formula & symmetry & functional & volume [Å³ per atom] & lab value \\
\hline
Al & Im-3m & LAK & 16.1 & Al (Fm-3m): volume 16.60 Å³/atom (diffraction) \\
LaScCO & R3m & PBEsol & 15.0 & - \\